Simulation summary

r2SCAN+U gives FeNi4O5 (I4/m, #87) a magnetic moment of 0.0 Bohr magnetons per atom. r2SCAN+rVV10 predicts that PbZr3O2 (Cmcm) has a magnetic moment of 0.0 Bohr magnetons per atom. r2SCAN+rVV10 predicts that La2O5Sb (Pc, #7) has a magnetic moment of 0.0 Bohr magnetons per atom. DFT-r2SCAN predicts that MgO2Zn (Pmc2_1, #26) has a magnetic moment of 0.0 Bohr magnetons per atom. r2SCAN+rVV10 gives CuGaGeP3 (I-42d, #122) a magnetic moment of 0.0 Bohr magnetons per atom. DFT-r2SCAN predicts that N5WY3 (P6_3mc, #186) has a magnetic moment of 0.0 Bohr magnetons per atom. DFT-r2SCAN gives Ir3RhS8Zn2 (P-43m, #215) a magnetic moment of 0.0 Bohr magnetons per atom. DFT-HSE06 gives NiTeO4 (P21/c) a magnetic moment of 0.0 Bohr magnetons per atom. DFT-r2SCAN predicts that BCoGa (C2/c, #15) has a magnetic moment of 0.0 Bohr magnetons per atom. r2SCAN+rVV10 gives BrHOSn (R-3, #148) a magnetic moment of 0.0 Bohr magnetons per atom. r2SCAN+U predicts that orthorhombic FeGaO3 has a magnetic moment of 0.0 Bohr magnetons per atom. Experiment gives it a saturation moment per atom of 0.09 μB (orthorhombic Pc2_1n, ceramic, 5 K, vibrating sample magnetometry). r2SCAN+rVV10 gives FeS6Sc2Ta (P31m, #157) a magnetic moment of 0.0 Bohr magnetons per atom. DFT-PBEsol gives Al2CaF8 (P2_1/m, #11) a magnetic moment of 0.0 Bohr magnetons per atom. DFT-r2SCAN gives Cu4IrO4 (Pmmm, #47) a magnetic moment of 0.0 Bohr magnetons per atom. DFT-r2SCAN predicts that IrLiNdO6Pb (P2_1, #4) (remark: 4f moments left out) has a magnetic moment of 0.0 Bohr magnetons per atom. DFT-PBEsol gives alpha-quartz O2Si (P3_221, #154) a magnetic moment of 0.0 Bohr magnetons per atom.